LiCrS2 (C2/m) / MACE-MPA-0 (machine-learned potential) / volume: 16.0 Å³/atom; vs experiment: LiCrS2 (P-3m1): volume 15.57 Å³/atom (diffraction)
ordered W0.5Mo0.5S1.75Se0.25, atomically thin sheet, +1% in-plane biaxial strain / Stillinger-Weber (force field) / energy relative to the unstrained cell: 2.507 meV/atom / mean in-plane stress, positive in tension: 1.371 N/m
TiZrS2Se2, sheet / r²SCAN / ionization energy: 5.85 eV
gamma-GaSe (R3m) / PET-OMAD-S+D3(BJ) (machine-learned potential) / volume: 22.9 Å³/atom; vs experiment: GaSe (P63/mmc): volume 24.24 Å³/atom (diffraction)
Ga2AlN3 (Cm) / AM05 / mean electron mass: 0.22 m_e
InPO4 (P3121) / MACE-MPA-0 (machine-learned potential) / volume: 15.5 Å³/atom; vs experiment: InPO4 (Cmcm): volume 11.75 Å³/atom (diffraction)
ordered AgGa0.5Al0.5O2 (C2/m), at 15 gigapascals / PBEsol / theoretical band gap: 0.56 eV
D019 Ti3Ga (P63/mmc), +1.5% axial strain in the [11-20] direction / PET-MAD-S 1.6+D3(BJ) (machine-learned potential) / energy relative to the unstrained cell: 1.289 meV/atom / uniaxial stress, positive in tension: 1.816 GPa
PtPdSe2S2, atomically thin sheet, +1.5% uniaxial strain along the shortest lattice vector / PW91 / energy relative to the unstrained cell: 1.886 meV/atom / uniaxial stress, positive in tension: 0.734 N/m
ordered Hf0.25Zr0.5Ti0.25N (Pmm2), (001) biaxial strain, ε = +1% / PBE / density of states within about 0.2 eV of the Fermi level: 0.302 states/eV per atom
hexagonal WC (P-6m2) / PBE / volume: 10.5 Å³/atom; vs experiment: volume 10.38 Å³/atom (diffraction)
Ga3LuO6 (Cm) / PBE+D3 / mean electron mass: 0.26 m_e
epsilon-Bi2O3 / PBE+D3(BJ) (remark: doubtful) / lattice constant b: 12.76 Å; vs experiment: a = 4.955, b = 12.73, c = 5.585 Å (293 K, diffraction, on the paper's own axes)
NaBiO2 (R-3m) / PBEsol (remark: doubtful: it includes the strain energy of another functional's geometry) / energy relative to the P4mm structure: 103.7 meV/atom
BPS4 (I222), (001) biaxial strain, ε = +3.6% / r2SCAN+D3(BJ) / mean in-plane stress, positive in tension: 3.169 GPa
ScY2AlO6 (R3) / SevenNet-l3i5 (machine-learned potential) / bulk modulus: 156 GPa
NiRu (P4/mmm) / MACE-MPA-0 (machine-learned potential) / bulk modulus: 254 GPa
La3GeN3O2 (Fmm2) / r²SCAN / lattice constant a: 9.707 Å / lattice constant b: 11.47 Å / lattice constant c: 9.551 Å / density: 7.038 g/cm³ / mean distance to the nearest neighbour: 2.143 Å
Co (Fm-3m) / PET-OMat-S (machine-learned potential) / volume: 10.9 Å³/atom; vs experiment: volume 11.13 Å³/atom (291 K, diffraction)
Ga3AlPAs3 (R3m) / PBEsol / volume: 22.1 Å³/atom
GeHfO4 (P-3m1), ordered, space group P3m1, 25% unlike pairs / PBEsol / volume: 25.0 Å³/atom; vs experiment: GeHfO4 (I41/a): volume 10.34 Å³/atom (diffraction)
K6Si2O7 (P21/c), +2.4% axial strain in the [010] direction / PBEsol / volume: 17.0 Å³/atom; vs experiment: unstrained K6Si2O7 (P21/c): volume 17.05 Å³/atom (diffraction)
ordered Ga0.5Al0.5P (P-4m2), (001) biaxial strain, ε = +1% / SevenNet-l3i5 (machine-learned potential) / energy relative to the unstrained cell: 1.379 meV/atom / mean in-plane stress, positive in tension: 1.055 GPa
Cs2Te3 (Cmc21) / PBEsol / transverse speed of sound in a polycrystal: 1.318 km/s / elastic Debye temperature: 124.8 K